YNbO4 in P2/c was studied in HSE06@PBE, where its computed minimum direct band gap equals 5.741 eV. When YNbO4 (C2/c) is measured, the optical gap is 4.4 eV (luminescence excitation spectrum).
Within MACE-MPA-0 (machine-learned potential), YSc$_{3}$InN$_{5}$ in Imm2, orthorhombic (at 10 GPa) is found to have a V/N of 11.8 Å³/atom.
In$_{3}$Sc$_{3}$B$_{2}$N$_{8}$ in P3m1, trigonal was studied in PBE, where its average electron effective mass equals 0.19 m_e.
ZnO in F-43m (-0.5% biaxial strain in the (111) plane) was studied in GW (G0W0 from PBE), where its computed electronic band gap equals 1.70 eV. In the lab, unstrained ZnO (zinc blende, F-43m) shows a band gap of 3.27 eV.
RhPt$_{2}$Ni in P3m1, trigonal was studied in LDA, where its average DOS within approximately ±0.2 eV of the Fermi level equals 1.840 states/eV per atom, its mean Fermi velocity ⟨v$_{F}$⟩ equals 2.644 10⁵ m/s, its spin polarization P close to the Fermi level equals -21.97 % and its largest local spin magnetic moment μ$_{spin}$ equals 0.837 μB.
Within r2SCAN, TiPt$_{7}$Si$_{8}$ in Pm, monoclinic is found to have a V/N of 15.2 Å³/atom.
cubic LaAlO$_{3}$ (+1.12% shear strain between [001] and [110]) was studied in r2SCAN, where its directionally averaged hole effective mass (harmonic mean) equals 0.916 m_e.
BaSr$_{2}$O$_{3}$ in P-3m1, trigonal (P-3m1 order with 17% unlike pairs) was studied in rigid-ion Morse (force field), where its relative energy vs. the P-3m1 ordering with 33% heteroatomic pairs equals 1.106 meV atom⁻¹.
In$_{2}$Ga$_{2}$SeTe$_{3}$ in Fmm2, orthorhombic (+1.5% biaxial strain in the (100) plane) was studied in HSE06, where its computed minimum direct band gap equals 1.003 eV.
cubic GeTe in Fm-3m, cubic was studied in HSE03 (remark: doubtful: the step to a band edge, which was taken from another method's bands, may not hold here), where its computed electronic band gap equals 0.29 eV. When GeTe (R3m) is measured, the optical gap is 0.8 eV (crystalline, approximate absorption edge, probably Burstein-shifted above the true gap).
Within r2SCAN, ThPb in Pm-3m, cubic is found to have a volumetric mass density of 11.99 g/cm3, a mean NN distance of 3.406 angstrom, a lattice parameter a of 3.933 angstrom and a smallest separation between any lead atom and another atom of 3.406 angstrom. In experiments on ThPb (tetragonal, related to α-ThSi2, I41/amd), the density is 12.51 g/cm³ (X-ray density, X-ray powder diffraction).
WMoN$_{2}$ in P3m1, trigonal (P3m1 order with 6% unlike pairs) was studied in rev-vdW-DF2, where its formation energy from the elements equals -0.50 eV atom⁻¹.
LiCuO in I4/mmm, tetragonal (+3.38% shear strain between [110] and [001]) was studied in PBEsol+D3(BJ), where its computed electronic band gap equals 1.30 eV.
Within r2SCAN, MoRe in R-3m (at 16 GPa) is found to have a computed electronic band gap of 0.00 eV. Experimentally, MoRe (phase not stated) at ambient pressure has a band gap of 0 eV (a metal, no gap).
HfZr$_{2}$C$_{2}$N in P3m1, trigonal was studied in TPSS (remark: doubtful: it includes the strain energy of another functional's geometry), where its formation energy from the elements equals -1.37 eV atom⁻¹.
Within RPBE, Ga3AlO6 in Cm (-1% uniaxial strain along [010]) is found to have a computed minimum direct band gap of 2.887 eV. In the lab, Al0.5Ga1.5O3 (alloy, monoclinic beta, C2/m) shows a band gap of 5.15 eV (film, XPS energy loss onset).
tetragonal CeRu₂Si₂ in No. 139 ([100] axis strained uniaxially by -3%) was studied in PBEsol, where its V/N equals 16.4 Å³/atom. In the lab, unstrained CeRu2Si2 (I4/mmm) shows a volume of 17.15 Å³/atom (diffraction).
PdPtNi$_{2}$ in P2/m, monoclinic (on the lattice of CoPtNi2) was studied in PBEsol, where its magnetic moment per atom equals 0.46 μB/atom.
YAl$_{3}$O$_{6}$ in R3, rhombohedral (on the lattice of InAl3O6) was studied in SCAN (remark: doubtful), where its directionally averaged hole effective mass (harmonic mean) equals 1.973 m_e.
Within rigid-ion Morse (force field), SnSiO$_{4}$ in P2, monoclinic is found to have a wavenumber of the lowest-lying optical phonon at the Brillouin zone centre (negative if imaginary) of 23.89 cm^-1.
SnGeN2 in Ima2 (-1.5% biaxial strain in the (010) plane) was studied in PBE0@PBE, where its computed minimum direct band gap equals 2.679 eV.
Within PBEsol, Zr$_{4}$C$_{3}$N in Pm-3m, cubic is found to have a V/N of 12.5 Å³/atom.
LiBr in P6$_{3}$/mmc, hexagonal (-1% biaxial strain in the (10-10) plane) was studied in PW91, where its computed electronic band gap equals 4.94 eV. Experimentally, unstrained LiBr (Fm-3m) has a band gap of 7.6 eV.
3R-MoSSe (+1% biaxial strain in the (0001) plane) was studied in PBE+D3(BJ), where its wavenumber of the lowest-lying optical phonon at the Brillouin zone centre (negative if imaginary) equals 205.1 cm^-1, its direction-averaged optical dielectric constant equals 14.24 and its long-wavelength index of refraction (isotropic average) equals 3.773.
Within PBEsol, a free-standing 2D crystal of ZrTiSe$_{3}$Te (remark: doubtful) is found to have a WF of 5.10 eV.
Within PBE+U, Na$_{5}$CoF$_{8}$ in R-3m, rhombohedral is found to have a magnetic moment per atom of 0.29 μB/atom.
Within PBEsol, MgSiO3 in Imm2 (started as Cm) is found to have a volumetric mass density of 3.852 g/cm3, a mean NN distance of 1.815 angstrom, a lattice parameter a of 2.803 angstrom, a length of lattice vector b of 10.56 angstrom, a unit cell dimension c of 5.845 angstrom and a smallest separation between any magnesium atom and another atom of 1.992 angstrom. Experimentally, MgSiO3 (phase not stated) has a density of 3.19 g/cm³ (monoclinic).
Within SevenNet-0 (machine-learned potential), MgZn5O6 in C222 is found to have a V/N of 12.4 Å³/atom.
Within PET-MAD-S 1.6 (machine-learned potential), InGaN$_{2}$ in P3m1, trigonal (+1% biaxial strain in the (10-10) plane) (remark: without LO-TO splitting) is found to have a maximum zone-center phonon frequency (no LO-TO splitting) of 646 cm^-1.
Within optB88-vdW, Pt$_{2}$AgZn in Pmmm, orthorhombic (+2% biaxial strain in the (100) plane) is found to have an average DOS within approximately ±0.2 eV of the Fermi level of 0.360 states/eV per atom, a mean Fermi velocity ⟨v$_{F}$⟩ of 7.607 10⁵ m/s and an average of the two in-plane principal stresses (tension taken as positive) of 3.996 GPa.
Within MACE-MPA-0 (machine-learned potential), ZrGeO$_{4}$ in Cmmm, orthorhombic is found to have a Voigt–Reuss–Hill shear modulus of 96.35 GPa, a Hill-averaged Young's modulus of 248.4 GPa, an isotropic Poisson ratio (VRH) of 0.289, a longitudinal sound velocity v$_{l}$ (polycrystalline) of 7.707 km s⁻¹, a polycrystalline shear wave velocity of 4.198 km s⁻¹ and a Debye temperature (elastic) of 617.0 K.
CuTlSn2As4 in I-4 (at 3 GPa) was studied in PBE, where its V/N equals 26.4 Å³/atom.